Q: What does GGA-PBEsol give for Y2Hf3C4P in R3m?
A: The volume per atom is 14.5 Å^3/atom.

Task: estimate the PET-OMAD-S (machine-learned potential) result for GeSbCl in P3m1, No. 156 (remark: doubtful: it relaxed to a cell whose proportions differ from the given one's by over 8%; without LO-TO splitting).
Answer: top zone-centre optical mode 161 cm-1

Task: estimate the GGA-PBE result for ordered Hf0.5Zr0.5 in Cmmm, No. 65 (at 1.5 GPa).
Answer: unit cell dimension a 3.189 Å, b 5.279 Å, lattice constant c 5.293 Å, density ρ 10.05 g/cc, average distance from each atom to its closest neighbor 3.084 Å and shortest bond length from Hf to its first coordination sphere 3.084 Å

Task: estimate the MACE-MPA-0+D3(BJ) (machine-learned potential) result for the indium gallium aluminum antimonide In3GaAlSb5 in R3m, No. 160.
Answer: VRH shear modulus G 19.53 GPa, Hill-averaged Young's modulus 51.56 GPa, second-order elastic constant C11 79.68 GPa, second-order elastic constant C12 33.82 GPa, second-order elastic constant C13 28.50 GPa and second-order elastic constant C33 88.86 GPa

Q: What does GGA-PBE give for MgCdS2 in R-3m?
A: The volume per atom is 19.4 Å^3/atom.

Q: What does LDA give for the barium lead zirconium oxide BaPbZr2O6 in Pmm2, No. 25?
A: The electron effective mass is 0.65 m_0.

Task: estimate the GGA-PBEsol result for the scandium lead bismuth oxide ScPb2BiO6 in Amm2, No. 38 (lattice fixed to that of ScPb2NbO6).
Answer: calculated bandgap energy 0.00 eV

Q: What does r²SCAN give for the vanadium platinum silicide VPt2Si3 in Pmc21, No. 26 (biaxially strained by +2.4% in the (001) plane)?
A: The density of states within about 0.4 eV of the Fermi energy is 0.364 states/eV per atom, the elastic strain energy is 17.77 meV per atom and the avg. in-plane stress (+ = tension) is 8.003 GPa.

Q: What does GFN1-xTB (tight binding) give for ordered Sn0.25Ge0.125Si0.625 in R3m, No. 160 (+2% biaxial (100) strain at constant perpendicular cell length)?
A: The elastic strain energy is 9.564 meV per atom and the avg. in-plane stress (+ = tension) is 2.959 GPa.

Task: estimate the SevenNet-l3i5+D3(BJ) (machine-learned potential) result for ordered Ga0.5Al1.5O3 in R3, No. 146.
Answer: volume per atom 8.9 Å^3/atom

Q: What does MACE-MPA-0 (machine-learned potential) give for the iron cobalt aluminum arsenide FeCoAl2As2 in R-3m, No. 166 (biaxially strained by -2% in the (11-20) plane)?
A: The volume per atom is 14.7 Å^3/atom.

Q: What does PET-MAD-S 1.6+D3(BJ) (machine-learned potential) give for zinc(II) selenide in P4/nmm, No. 129 (biaxially strained by -1.5% in the (001) plane) (remark: without LO-TO splitting)?
A: The top zone-centre optical mode is 256 cm-1.
In the lab, unstrained ZnSe (zinc blende, F-43m) shows a highest zone-centre phonon of 205 cm⁻¹ (powder, 300 K, Raman scattering).

Task: estimate the GGA-PBE result for MgCu2-type Fe2Y (biaxially strained by -4.5% in the (111) plane).
Answer: magnetic moment per atom 0.98 μB/atom
As measured, unstrained Fe2Y (Fd-3m) has a saturation moment per atom of 0.97 μB.

Task: estimate the LDA result for the lead titanium zirconium oxide Pb3TiZr2O9 in Cmmm, No. 65 (at 6 GPa) (remark: doubtful).
Answer: directionally averaged hole effective mass (harmonic mean) 0.416 m_0

Task: estimate the GGA-PBE result for barium iron tantalate in P4/mmm, No. 123 (remark: not the ground state).
Answer: unit cell dimension a 4.026 Å, lattice constant c 8.488 Å, density ρ 7.331 g/cc, average distance from each atom to its closest neighbor 2.158 Å, shortest bond length from Ta to its first coordination sphere 1.981 Å and maximum distance from Ta to its first-shell neighbors 2.013 Å

Q: What does SevenNet-l3i5+D3(BJ) (machine-learned potential) give for In2Al3As5 in C2 (+2% biaxial strain in the (001) plane, other dimensions held)?
A: The elastic strain energy is 8.570 meV per atom and the avg. in-plane stress (+ = tension) is 2.638 GPa.

Task: estimate the MACE-MPA-0 (machine-learned potential) result for LiKO8I2 in R-3m, No. 166.
Answer: wavenumber of the lowest-lying optical phonon at the Brillouin zone centre (negative if imaginary) -64.26 cm-1

Task: estimate the TPSS result for ZrTiO4 in P-4m2.
Answer: calculated minimum direct band gap 2.547 eV
Experiment gives ZrTiO4 (alloy, Pbcn) a band gap of 3.65 eV (diffuse reflectance at room temperature).

Task: estimate the PET-MAD-S 1.6 (machine-learned potential) result for InSb3Se2Te4 in Cm.
Answer: B_0 24 GPa

Q: What does mBJ give for Pb4MgS3Se2 in Cm, No. 8 ([001]–[010] shear strain: +3%)?
A: The electron effective mass is 0.28 m_0.

Q: What does MACE-MPA-0 (machine-learned potential) give for NbTaLaYO8 in P2, No. 3 (remark: without LO-TO splitting)?
A: The top zone-centre optical mode is 756 cm-1.

Task: estimate the GFN1-xTB (tight binding) result for indium(III) nitride in F-43m, No. 216 (at 3 GPa).
Answer: volume per atom 16.8 Å^3/atom
In the lab, InN (P63mc) at ambient pressure shows a volume of 15.39 Å³/atom (diffraction).

Q: What does GGA-PBE give for Zn4SSe2Te in I-4, No. 82 (+1.5% [100] uniaxial strain)?
A: The volume per atom is 24.2 Å^3/atom.

Task: estimate the SevenNet-l3i5 (machine-learned potential) result for PZT 50/50 in Amm2, No. 38 (remark: without LO-TO splitting).
Answer: top zone-centre optical mode 776 cm-1

Task: estimate the GGA-PBE result for the tantalum manganese phosphide TaMnP in P4/nmm, No. 129.
Answer: density ρ 11.03 g/cc, average distance from each atom to its closest neighbor 2.428 Å, unit cell dimension a 3.551 Å, lattice constant c 6.368 Å and average distance from the Ta site to its 9 nearest neighbors 2.718 Å

Task: estimate the GGA-PBEsol result for ordered CoGe0.25Si0.75 in R3, No. 146 (biaxially strained by -3% in the (10-10) plane).
Answer: elastic strain energy 27.47 meV per atom and avg. in-plane stress (+ = tension) -13.95 GPa

Task: estimate the r2SCAN+D3(BJ) result for diphosphorus trioxide in Fd-3m, No. 227.
Answer: B_0 9 GPa

Q: What does GFN1-xTB (tight binding) give for VTi4CN4 in R3m, No. 160 (-1% [0001] uniaxial strain)?
A: The volume per atom is 8.7 Å^3/atom.

Task: estimate the GGA-PBE result for Nb4HfC2N3 in R3m, No. 160.
Answer: ΔE_f -1.01 eV/atom

Q: What does SevenNet-l3i5+D3(BJ) (machine-learned potential) give for the lead zirconium titanium oxide Pb3ZrTi2O9 in Pm, No. 6 (+1.6% biaxial (010) strain at constant perpendicular cell length)?
A: The elastic strain energy is 4.539 meV per atom and the avg. in-plane stress (+ = tension) is 3.153 GPa.

Task: estimate the LDA result for AlCuSSe in R3m, No. 160 (remark: doubtful: the gap is so narrow that the bands may be inverted).
Answer: directionally averaged hole effective mass (harmonic mean) 0.305 m_0

Q: What does GGA-PBE give for the ruthenium cobalt silicide RuCo2Si6 in P-3m1, No. 164 (biaxially strained by +2% in the (11-20) plane)?
A: The density of states within about 0.2 eV of the Fermi energy is 0.389 states/eV per atom.